Computed values

TiSiO4 [R-3m] / SevenNet-0+D3(BJ) (machine-learned potential) (remark: without LO-TO splitting) / top zone-centre optical mode: 1115 cm⁻¹
ordered W0.5Mo0.5S2, nanosheet, uniaxial Δa/a0 = +0.8%, with a the shortest lattice vector / PET-OMat-S+D3(BJ) (machine-learned potential) (remark: without LO-TO splitting) / top zone-centre optical mode: 453 cm⁻¹
Ge2S3Se [Imm2] / MACE-MPA-0 (machine-learned potential) (remark: without LO-TO splitting) / top zone-centre optical mode: 327 cm⁻¹
ZnMg2Cl6 [C2/m] / PBE+D3(BJ) (remark: without LO-TO splitting) / top zone-centre optical mode: 327 cm⁻¹
WSeTe [P-6m2], biaxially strained by +1.5% in the (0001) plane / PBE+D3(BJ) (remark: without LO-TO splitting) / top zone-centre optical mode: 287 cm⁻¹
Fe3Si [Pm-3m] / PBE (remark: without LO-TO splitting) / top zone-centre optical mode: 335 cm⁻¹
ordered W0.5Mo0.5O3 [P4mm], +1.5% biaxial strain parallel to (001), zero out-of-plane strain / PBE (remark: without LO-TO splitting) / top zone-centre optical mode: 929 cm⁻¹
SiO2 [P6322], at 2 GPa / PBE (remark: without LO-TO splitting) / top zone-centre optical mode: 1251 cm⁻¹ [experiment: SiO2 (P42/mnm) at ambient pressure: highest zone-centre phonon = 966.2 cm⁻¹ (Raman)]
TaSi3C4 [P3m1] / GFN1-xTB (tight binding) (remark: without LO-TO splitting) / top zone-centre optical mode: 807 cm⁻¹
VTaP2 [Imm2] / MACE-MPA-0 (machine-learned potential) (remark: without LO-TO splitting) / top zone-centre optical mode: 382 cm⁻¹
ordered HgSe0.25Te0.75 [R3m] / PET-OMAD-S (machine-learned potential) (remark: without LO-TO splitting) / top zone-centre optical mode: 160 cm⁻¹
ScGaAl2N4 [P3m1] / MACE-MPA-0 (machine-learned potential) (remark: without LO-TO splitting) / top zone-centre optical mode: 779 cm⁻¹